DFT results

Crystal & Symmetry & System & Theory & Remark & Result & observed \\
\hline
barium pyroborate & #14 & - & HSE06 & - & computed energy band gap 5.74 eV & - \\
Sc7NbN8 & Fm-3m & neutral N vacancy & r²SCAN & - & change in total supercell magnetisation on introducing a vacancy 0.00 μ_B & - \\
Tl3Te2 & P-3m1 & - & r²SCAN & - & rigidity modulus 6 GPa; modulus of elasticity 17 GPa & - \\
Ba7Mn6O19 & #12 & - & r²SCAN & - & cell volume per atom 13.5 Å3/atom & - \\
CsHf2(AsO4)3 & R-3c & - & r²SCAN & - & heat of formation -2.32 eV/atom & - \\
Mg3ZnO4 & Cm & interstitial C & the study of a defect in DD-RSH-CAM (with r2SCAN's lattice and size correction) & - & donor ionisation energy E_C − E_D calculated with DD-RSH-CAM 2.05 eV; acceptor charge transition level (CTL) of the defect above E_V in DD-RSH-CAM 6.03 eV; distance of the deepest charge transition level from the closer band edge, calculated with DD-RSH-CAM 2.95 eV & - \\
CdSnGeAsP & #1 & (01-2)-oriented surface & r2SCAN+rVV10 & - & E_surf 0.65 J/m² & - \\
BaMg5Cu2 & #71 & - & r²SCAN & - & cell volume per atom 23.7 Å3/atom & - \\
dibromodichlorosilane & #14 & (101)-oriented surface & r2SCAN+rVV10 & - & E_surf 0.10 J/m² & - \\
NaTbO2 & #141 & - & r²SCAN & - & mass per unit volume 6.48 g/cc; decomposition energy ΔE_d (compound minus competing phases) -120 meV per atom & - \\
LiPt3B & #189 & - & PBEsol & - & total magnetic moment per atom 0.00 μB/atom & - \\
PdAl3 & P21/m & (10-1) surface & RPA, on RPBE's structures & relaxed again into space group Cmcm & ΔE_H* (RPA) 0.07 eV; RPA adsorption energy of CO -0.19 eV; adsorption energy difference (H minus CO) in the random phase approximation 0.27 eV & - \\
seleninyl fluoride & #29 & - & r2SCAN+rVV10 & - & cell volume per atom 15.4 Å3/atom & volume 16.44 Å³/atom (diffraction) \\
Sn15SiO32 & #69 & - & r2SCANh & - & total magnetic moment per atom 0.00 μB/atom & - \\
pyrochlore Lu2V2O7 & - & - & r2SCAN+U & - & computed lowest direct bandgap 0.87 eV & - \\
NaMgAs & #129 & (001)-oriented surface & r2SCAN+rVV10 & - & ionization energy 3.11 eV & - \\
CuC6O4N6H4 & P21/c & (11-1) surface & r2SCAN+rVV10 & - & E_surf 0.36 J/m² & - \\
Mg2Cd3In6 & #2 & boron interstitial defect & r²SCAN & - & change in cell volume induced by one extra boron atom 9.5 Å3; B-induced change in net cell magnetic moment (one atom added) 0.00 μ_B & - \\
tetragonal barium molybdate & - & - & r2SCAN (on a learned potential's structures, which DFT didn't relax again where its forces were small, with any size correction from that potential's own relaxations) & - & interstitial Cu migration barrier along the lowest-energy path 0.519 eV & - \\
Dy2ScNbO7 & #74 & - & HSE06 & without spin-orbit coupling & minimum direct CB1–CB2 splitting near the CBM (HSE06, up to 5 eV) 0.10 eV & - \\
RuZn16Sn15As24N8 & #1 & - & HSE06 & - & computed energy band gap 0.40 eV & - \\
CaSn3Te4 & R-3m & - & r2SCAN+rVV10 & - & mass per unit volume 5.86 g/cc; decomposition energy ΔE_d (compound minus competing phases) 32 meV per atom; atomization energy per atom 3.49 eV/atom & - \\
Ba4Nb2O9 & #176 & - & r²SCAN & - & rigidity modulus 33 GPa; modulus of elasticity 88 GPa & - \\
YZr2Ga & #63 & - & r²SCAN & - & total magnetic moment per atom 0.00 μB/atom & - \\
KPt2Se3 & #166 & - & the study of doping limits (r2SCAN+rVV10, against HSE06's band edges) & - & n-type Fermi-level limit below E_C -0.24 eV; Fermi-level limit for hole doping, measured upward from the top of the valence band -0.21 eV & - \\
Be2PN3 & #36 & - & HSE06 & - & minimum direct CB1–CB2 splitting near the CBM (HSE06, up to 5 eV) 0.27 eV & - \\
Zr2Ti3Ge4 & #14 & (100)-oriented surface & r²SCAN & - & ΔE_F* (r2SCAN) -2.373 eV & - \\
TlSr12Cu11Sc12Se36 & #44 & - & HSE06 & - & computed energy band gap 0.95 eV & - \\
HgGa4As4S & #8 & - & the study of doping limits (r2SCAN, against HSE06's band edges) & - & Fermi-level limit for hole doping, measured upward from the top of the valence band 0.30 eV; n-type Fermi-level limit below E_C 0.09 eV; minimum of the electron and hole doping limits 0.09 eV & - \\
zircon scandium vanadate & - & nitrogen substitutional on oxygen & the study of a defect (r2SCAN, along one configuration coordinate) & - & defect Huang-Rhys factor S 11.3; acceptor-related photoluminescence bandwidth (room temperature) 0.625 eV & - \\
GeSi7 & #215 & hydrogen interstitial defect & r²SCAN & - & binding energy for single-H insertion -1.56 eV; change in cell volume induced by one extra hydrogen atom 7.5 Å3; H-induced change in net cell magnetic moment (one atom added) 0.00 μ_B & - \\
Zr12Ta8C20N & R3m & no spin & r²SCAN & - & cell volume per atom 12.1 Å3/atom & - \\